Computed values

According to PBEsol, tetragonal Au3 Cu1 (P4/mmm, tetragonal) has a cell parameter a of 2.869 Å and a cell parameter along the c axis of 7.569 Å.
At the PBE level, Ga incorporated on the Ge sublattice (next to 1 Ge and 3 Si) in trigonal ordered Ge<sub>0.25</sub>Si<sub>0.75</sub> (P3m1, trigonal) (sublattice concentration 1/9) shows a cell parameter a of 3.896 Å, a cell parameter along the c axis of 19.43 Å, an average distance from the dopant site to its 4 nearest neighbors of 2.424 Å and a relative change in mean atomic volume of 0.077 %.
According to PBEsol, tetragonal C3 Ta2 V1 (I4/mmm, tetragonal) has a cell parameter a of 3.084 Å and a cell parameter along the c axis of 13.11 Å.
At the PBE level, B incorporated on the C sublattice (site 3 of 5) in rhombohedral C5 Pb1 Si4 (R3m, rhombohedral) (sublattice concentration 1/15) shows a cell parameter a of 3.211 Å, a cell parameter along the c axis of 40.43 Å, an average nearest-neighbor distance at the doped site of 1.939 Å and a relative change in mean atomic volume of 0.609 %.
At the r²SCAN level, tetragonal B2 Te5 (I4/m, tetragonal) shows a cell parameter a of 7.914 Å, a cell parameter along the c axis of 6.150 Å, a mass density of 5.686 g/cm3, a mean nearest-neighbour distance of 2.392 Å and a minimum nearest-neighbour distance of 2.283 Å.
At the r²SCAN level, Sn incorporated on the Si sublattice in orthorhombic C1 Hf2 Si1 (Imm2, orthorhombic) (12.5% Sn doping) shows a cell parameter a of 3.123 Å, a b lattice parameter of 7.610 Å, a cell parameter along the c axis of 5.002 Å, an average distance from the dopant site to its 2 nearest neighbors of 2.390 Å and a relative change in mean atomic volume of 2.310 %.
According to PBEsol, Y2Sc2Si2O9F (P1) (middle pair) has a cell parameter a of 6.590 Å, a b lattice parameter of 7.827 Å, a cell parameter along the c axis of 9.525 Å and a shortest F···F pair distance d<sub>min</sub> of 3.027 Å.
According to r²SCAN, Ga incorporated on the Hg sublattice in B2 CaHg (sublattice concentration 1/16) has a cell parameter a of 3.754 Å, an average distance from the dopant site to its 8 nearest neighbors of 3.222 Å and a relative change in mean atomic volume of -0.409 %.
At the PBE level, NaScAg2As2 (P-62m) shows a cell parameter a of 6.990 Å and a cell parameter along the c axis of 8.587 Å.
At the PBEsol level, monoclinic Hf1 N2 O2 W1 (Pc, monoclinic) shows a cell parameter a of 5.004 Å, a b lattice parameter of 5.038 Å, a cell parameter along the c axis of 5.198 Å, a mass density of 10.85 g/cm3, a mean nearest-neighbour distance of 1.977 Å and a conventional unit cell angle β of 99.28 deg.
At the PBE level, Pb substituting for Cu (site 2 of 2) in Cu2ZnSnS4 (I-4) (1 in 8) shows a cell parameter a of 5.579 Å, a cell parameter along the c axis of 11.10 Å, an average distance from the dopant site to its 4 nearest neighbors of 2.779 Å and a relative change in mean atomic volume of 5.372 %.
Measurements on SrTiO3 (I4/mcm) find a = 5.511, c = 7.796 Å (diffraction). Measurements on SrTiO3 (phase not stated) find a density of 5110 kg/m³ (single crystal, cubic m3m). According to LDA, tetragonal STO has a cell parameter a of 5.443 Å, a cell parameter along the c axis of 7.755 Å, a mass density of 5.304 g/cm3, a mean nearest-neighbour distance of 2.068 Å and an average nearest-neighbor distance around Sr (CN = 12) of 2.731 Å.
At the PBE level, orthorhombic Ir1 O4 Pt1 (Cmmm, orthorhombic) shows a cell parameter a of 6.432 Å, a b lattice parameter of 6.467 Å, a cell parameter along the c axis of 3.207 Å, a mass density of 11.23 g/cm3, a mean nearest-neighbour distance of 1.989 Å and a minimum nearest-neighbour distance of 1.977 Å.
According to PBE, In incorporated on the Sn sublattice in tetragonal Ge5 Sn1 (I-4m2, tetragonal) (sublattice concentration 1/5) has a cell parameter a of 4.169 Å, a cell parameter along the c axis of 17.86 Å, an average distance from the dopant site to its 4 nearest neighbors of 2.621 Å and a relative change in mean atomic volume of -0.092 %.
According to r²SCAN, orthorhombic Al2 N3 Sc1 (Immm, orthorhombic) has a cell parameter a of 2.955 Å, a b lattice parameter of 4.300 Å and a cell parameter along the c axis of 8.878 Å.
According to rev-vdW-DF2, Bi incorporated on the Te sublattice (site 1 of 4) in trigonal Mo1 Se4 Te4 Ti3 (P3m1, trigonal) (6.25% Bi doping) has a cell parameter a of 3.521 Å, a cell parameter along the c axis of 26.96 Å, an average distance from the dopant site to its 3 nearest neighbors of 3.033 Å and a relative change in mean atomic volume of -0.193 %.
At the r²SCAN level, Ge substituting for Sb (site 2 of 6) in In2GaSb3 (Pm) (1 in 12) shows a cell parameter a of 7.805 Å, a b lattice parameter of 4.497 Å, a cell parameter along the c axis of 11.08 Å, an average distance from the dopant site to its 4 nearest neighbors of 2.592 Å and a relative change in mean atomic volume of -2.065 %.
According to PBE+D3(BJ), Cl incorporated on the S sublattice (next to 3 W) in hexagonal Nb1 S4 W1 (P-6m2, hexagonal) (sublattice concentration 1/16) has a cell parameter a of 3.220 Å, a cell parameter along the c axis of 11.87 Å, an average distance from the dopant site to its 3 nearest neighbors of 2.482 Å and a relative change in mean atomic volume of -1.349 %.
At the PBE level, Cd substituting for Na (site 1 of 4) in Na6Cl5Br (P2/m) (1 in 12) shows a cell parameter a of 5.804 Å, a b lattice parameter of 5.805 Å, a cell parameter along the c axis of 9.161 Å, an average distance from the dopant site to its 6 nearest neighbors of 2.992 Å and a relative change in mean atomic volume of 2.305 %.
According to PBEsol, a 2D form of gallium(II) sulfide (GaS) has a cell parameter a of 3.567 Å, a b lattice parameter of 6.176 Å, a mean nearest-neighbour distance of 2.329 Å, a vertical distance between the top and bottom atoms of 4.612 Å and an average nearest-neighbor distance around Ga (CN = 4) of 2.356 Å.
According to LDA, trigonal C6 Si5 Sn1 (P3m1, trigonal) has a cell parameter a of 3.143 Å and a cell parameter along the c axis of 15.52 Å.
According to r²SCAN, As incorporated on the Si sublattice (5-fold site) in tetragonal Au1 Si3 Sr1 (I4mm, tetragonal) (sublattice concentration 1/15) has a cell parameter a of 4.456 Å, a cell parameter along the c axis of 9.908 Å, an average distance from the dopant site to its 5 nearest neighbors of 2.660 Å and a relative change in mean atomic volume of 1.368 %.
At the PBEsol level, AlGaN2 (P3m1) shows a cell parameter a of 3.146 Å, a cell parameter along the c axis of 5.096 Å, a mass density of 4.741 g/cm3, a mean nearest-neighbour distance of 1.909 Å and a minimum nearest-neighbour distance of 1.898 Å.
At the PBE+D3(BJ) level, TiTaS2Te2 (C2/m) shows a cell parameter a of 13.76 Å, a b lattice parameter of 3.462 Å, a cell parameter along the c axis of 6.026 Å, a mass density of 6.780 g/cm3, a mean nearest-neighbour distance of 2.544 Å and a conventional unit cell angle β of 110.7 deg.